First-principles data

When tellurium at the antimony position (Te_Sb) (next to 1 Al and 3 In) in InAl₅P₄Sb₂ (P3m1) (1 of 6 replaced) is calculated with GGA-PBEsol, the density of states within about 0.4 eV of the Fermi energy is 0.183 states/eV per atom. We ran SevenNet-l3i5+D3(BJ) (machine-learned potential) on germanium at the antimony position (Ge_Sb) in In₄AlP₃Sb₂ (I4̄m2) (1 of 6 replaced) and found that its energy of substitution is 0.16 eV. When Co₃NiB₄ (Cm) is calculated with r²SCAN, the D_calc is 7.519 g/cm³, the ⟨d_NN⟩ is 1.935 angstrom, the a is 5.747 angstrom, the unit-cell edge length b is 5.978 angstrom, the cell parameter along the c axis is 3.861 angstrom and the β (conventional cell) is 111.9 °. We ran r²SCAN on K₂BeO₂ (P2₁/c) and found that its atomic volume is 15.9 Å³ per atom. When palladium at the platinum position (Pd_Pt) in PtAg₂Cu₃ (Cm) (1 of 9 replaced) is calculated with BEEF-vdW, the density of states within about 0.4 eV of the Fermi energy is 0.321 states/eV per atom. When the (001) surface of Ru2Co3 (Immm) (12.6 Å film) is calculated with HSE, the maximum site-projected spin moment is 2.241 μ_B. When Cs₂Mn₃Se₄ (Ibam) is calculated with r²SCAN (remark: not the ground state), the a is 6.286 angstrom, the unit-cell edge length b is 12.12 angstrom and the cell parameter along the c axis is 14.67 angstrom. We ran HSE on selenium at the oxygen position (Se_O) in cubic CaSiO₃ perovskite (Pm3̄m) (1 of 24 replaced) and found that its calculated largest gap near E_F is 3.953 eV and its calculated energy separation between the highest filled and lowest empty states is 3.953 eV. When a (010)-oriented surface of ScWO₄ (Cmmm) (10.4 Å thin film) is calculated with MS-PBEl, the calculated VBM–CBM gap is 0.00 eV. We ran HISS on a (101)-oriented surface of Sc₃ZnAl₂ (P4/mmm) (12.5 Å thin film) and found that its calculated VBM–CBM gap is 0.00 eV. We ran r²SCAN on the (100) surface of LaPtPdAl2 (P4/nmm) (6.5 Å film) and found that its specific surface energy is 1.31 J m-2. When S substituting for O in CuRh2O4 (Fd-3m) (1 in 16) is calculated with vdW-DF, the cell spin magnetic moment is 1.762 μ_B and the maximum site-projected spin moment is 0.171 μ_B. When Zn substituting for Pt in PtNiAl2 (I-4m2) (1 in 9) is calculated with GGA-PBEsol, the energy of substitution is 1.68 eV. When CuZn₂P₂O₈ (P1̄) is calculated with HSE, the atomic volume is 11.3 Å³ per atom. We ran HSE on a neutral Ta vacancy (site 4 of 5) in Ta14WMo (P4/mmm) (32-atom cell) and found that its density of states within about 0.4 eV of the Fermi energy is 0.928 states/eV per atom. We ran r²SCAN+SOC on tungsten at the iridium position (W_Ir) in L10 NbIr (1 of 16 replaced) (remark: doubtful: it includes the strain energy of another functional's geometry) and found that its energy of substitution is 1.97 eV. When Zr4V2C3N3 (P3m1) is calculated with r²SCAN (remark: doubtful), the a is 3.217 angstrom and the cell parameter along the c axis is 15.35 angstrom. When a (001)-oriented surface of YRuO₄ (P2₁/c) (3.6 Å thin film) is calculated with HSE, the calculated VBM–CBM gap is 0.00 eV. We ran DD-r²SCANH on wurtzite InP and found that its calculated largest gap near E_F is 1.567 eV and its calculated energy separation between the highest filled and lowest empty states is 1.567 eV. Measurements on InP (P63mc) find a band gap of 1.42 eV (nanostructure, 300 K, photoluminescence). We ran BLYP+D3 on gold at the mercury position (Au_Hg) in Mg₂CdHgSe₄ (I4̄2m) (1 of 4 replaced) (remark: doubtful) and found that its cell spin magnetic moment is 0.333 μ_B and its maximum site-projected spin moment is 0.090 μ_B. When a (110)-oriented surface of ScTiIrNi (F4̄3m) (4.4 Å thin film) is calculated with HISS+SOC, the electron work function is 3.61 eV. We ran r²SCAN on V7Fe6 (R-3m) (remark: doubtful) and found that its v_t (polycrystal) is 3.660 km s⁻¹ and its Debye temperature derived from elastic moduli is 525.3 K. We ran BLYP on bromine at the sulfur position (Br_S) (4-fold site) in V₄AlS₈ (F4̄3m) (1 of 16 replaced) (remark: doubtful: it includes the strain energy of another functional's geometry) and found that its energy of substitution is -0.54 eV. When a neutral O interstitial in Si (C2/m) (54-atom cell, from the pure elements) is calculated with r²SCAN, the formation enthalpy is -3.34 eV. When tin at the gallium position (Sn_Ga) in YPdGa₂ (Cmcm) (1 of 16 replaced) is calculated with HSE03, the density of states within about 0.4 eV of the Fermi energy is 0.329 states/eV per atom. When Ba₃BiO (R3̄m) is calculated with SCAN+rVV10, the density of states within about 0.4 eV of the Fermi energy is 0.542 states/eV per atom. We ran r²SCAN+SOC on lead at the germanium position (Pb_Ge) in Au₃Cu₂Ge (P4/mmm) (1 of 4 replaced) and found that its energy of substitution is -0.04 eV. We ran mBEEF on a (110)-oriented surface of RhO₂ (Pa3̄) (3.4 Å thin film) and found that its electron work function is 5.76 eV. We ran mTASK on SrPo (Fm3̄m) and found that its calculated min. direct gap is 4.155 eV. When a (112̄0)-oriented surface of Sc₃HfPd₄ (R3̄m) (4.6 Å thin film) is calculated with HSE, the calculated VBM–CBM gap is 0.00 eV. When Ba₃AlO (Pm3̄m) is calculated with PBEsol+D3, the formation enthalpy is -1.12 eV per atom. We ran WC on a (010)-oriented surface of LaCuO₃ (Pbcm) (12.6 Å thin film) (remark: doubtful: it includes the strain energy of another functional's geometry) and found that its specific surface energy is 1.15 J m-2.